Computed values

monoclinic ZnNdB5O10 (space group P21/c) by r²SCAN => V/N 9.2 Å^3/atom [observed: volume = 9.18 Å³/atom (diffraction)]
monoclinic Mo3TiAs4 (space group Pm) by r²SCAN => small-sphere absorption in water over the 400–700 nm range 12 μm²/μm³, small-sphere absorption in water over the 700–1350 nm range 4.5 μm²/μm³